## Cd3SbCl3 (Pm)
HSE results
calculated band gap: 1.24 eV

## Nb2CrFe3 (P63/mmc), +2.4% uniaxial strain along [0001]
r²SCAN results
remark: doubtful
calculated band gap: 0.00 eV

## nickel selenide (Cmcm, no. 63)
r²SCAN results
calculated band gap: 0.00 eV

## FeB-type titanium monosilicide (Pnma, no. 62), under +6.75% shear between [001] and [010]
LAK results
calculated band gap: 0.00 eV
measured: unstrained TiSi (Pnma): band gap 0 eV (metallic, no gap)

## Pd₈Sn₃ (C2/m, no. 12), uniaxially strained by +3% along [100]
HSE results
calculated band gap: 0.00 eV

## WAlSe4 (C2/m)
LC-ωPBE results
remark: doubtful
calculated band gap: 3.69 eV

## BiSF (P6₃mc, no. 186), lattice fixed to that of BiSeF
DD-RSH-CAM results
calculated band gap: 2.59 eV

## β-indium monoselenide (P6₃/mmc, no. 194), uniaxially strained by -2% along [0001]
HSE06+D3 results
calculated band gap: 1.12 eV
measured: unstrained InSe (P63/mmc): band gap 1.27 eV (300 K, optical absorption)

## Ru₃Cu₄Co (Amm2, no. 38)
DFT-LDA results
calculated band gap: 0.00 eV

## Cd₂SSe (R3m, no. 160)
optPBE-vdW results
calculated band gap: 0.00 eV

## Fe₃PtNi₄ (C2/m, no. 12), (010) in-plane biaxial strain of -3%
PBEsol+DMFT results
calculated band gap: 0.00 eV

## Pd2CrTe4 (C2/m), spins parallel
HSE results
calculated band gap: 0.00 eV

## C₁₂H₁₂Cl₄N₂Ni (P1̄, no. 2), lattice fixed to that of C₁₂H₁₂Cl₄N₂Pd
HSE06+D3(BJ) results
calculated band gap: 2.28 eV

## Y4Ir3Au (P4/mmm), at 6 GPa
rSCAN results
calculated band gap: 0.00 eV

## RbK2Ag3C6 (C2/m)
GW (G₀W₀@HSE06) results
calculated band gap: 4.64 eV

## PaAsSe (P4/nmm, no. 129)
WC results
calculated band gap: 0.00 eV

## NiAg₂Cu₂Ir₂ (P1, no. 1), ordered Cm structure with 82% unlike-atom pairs
HSE12s results
calculated band gap: 0.00 eV

## barium stannate (R3̄, no. 148), under 10 GPa pressure
HSE results
calculated band gap: 4.80 eV
measured: BaSnO3 (perovskite, Pm-3m) at ambient pressure: band gap 3.1 eV

## Nb₅Se₄ (I4/m, no. 87), +1.5% [100] uniaxial strain, lateral dimensions fixed
r²SCAN results
calculated band gap: 0.00 eV
measured: unstrained Nb5Se4 (I4/m): band gap 0 eV (a metal, no gap)

## PdAu₂Sn₄ (R3̄m, no. 166), lattice fixed to that of PdAu₂In₄
N12 results
calculated band gap: 0.00 eV

## CsKCu2C4 (P4/mmm), +1.5% biaxial strain in the (001) plane, other dimensions held
HSE results
calculated band gap: 3.10 eV

## chalcopyrite zinc germanium phosphide (I4̄2d, no. 122), (110) in-plane biaxial strain of -0.5%
revM06 results
calculated band gap: 3.24 eV
measured: unstrained ZnGeP2 (I-42d): band gap 2.0 eV (single crystal, absorption edge and electroreflectance)

## In₂Al₅P₆As (R3m, no. 160), (112̄0) in-plane biaxial strain of +1.5%
r²SCAN results
calculated band gap: 1.47 eV

## kyanite (Al₂SiO₅), uniaxially strained by -2.4% along [100]
PBE0@PBE results
calculated band gap: 8.62 eV
measured: unstrained Al2SiO5 (kyanite, P-1): band gap 9.4 eV (300 K, normal-incidence specular reflectance)